First-principles data

| Crystal | Space group | Case | Functional | Result | experiment |
|---|---|---|---|---|---|
| SrY2Se4 | Pnma | - | r²SCAN+rVV10 | magnetic moment per atom 0.0 μ_B/atom | - |
| CuAu2SbS4 | I-42m | - | hybrid DFT (HSE06) | magnetic moment per atom 0.0 μ_B/atom | - |
| Nb2MoO6 | P42/mnm | - | r²SCAN+rVV10 | calculated bandgap energy 0.1 eV | - |
| TmCuMo2O8 | P2/c | - | hybrid DFT (HSE06) | density 6.34 g/cc; energy relative to competing phases 57 meV/atom | - |
| monoclinic GaTe | C2/m | - | vdW-DF3-opt2 | E_form -0.3 eV per atom | formation enthalpy = -78 kJ/mol, or -0.40421 eV/atom (298 K, calorimetry) |
| InAlP2 | P-4m2 | Ag on In's site | r²SCAN, against HSE06's band edges | position of the defect's donor level below E_CBM 2.00 eV; depth of the defect's deepest level from the nearer band edge 1.10 eV; photon energy ħω_max at the maximum of the defect emission band 0.93 eV; classical carrier capture barrier ΔE_b 1.31 eV | - |
| Pt3Ge4 | R-3m | - | DFT (r2SCAN) | E_form -0.4 eV per atom | - |
| Zr4O5N2 | I4cm | - | DFT (r2SCAN) | volume 12 Å3/atom | - |
| Ag16BiGa15Te8S24 | P1 | - | r²SCANh | volume 24 Å3/atom | - |
| Mn3Ga2O8 | C2/m | - | r²SCAN+U | calculated direct band gap 1.71 eV | - |
| Sr2CaWO6 | P21/c | - | hybrid DFT (HSE06) | volume 14 Å3/atom | volume = 13.84 Å³/atom (293 K, diffraction) |
| CuCd2InSe4 | Cm | - | r²SCAN+rVV10 | magnetic moment per atom 0.0 μ_B/atom | - |